According to SevenNet-0 (machine-learned potential), L12 zirconium trialuminide (Pm-3m) (at p = 6 GPa) has a mean atomic volume of 16.4 Å³/atom. Experiment gives ZrAl3 (I4/mmm) at ambient pressure a volume of 17.34 Å³/atom (diffraction). At the r2SCAN level, LuAlTa2O8 (Imm2) (remark: without LO-TO splitting) shows a highest optical phonon frequency at Γ of 864 cm⁻¹.